Simulation summary

fcc Ir (space group Fm-3m) / GGA-PBE / atomic volume 14.5 Å3/atom [lab value: volume = 14.15 Å³/atom (diffraction)]
ZnSe, pressure: 0.5 GPa / PET-MAD-S 1.6 (machine-learned potential) / atomic volume 22.5 Å3/atom [lab value: ZnSe (F-43m) at ambient pressure: volume = 22.76 Å³/atom (diffraction)]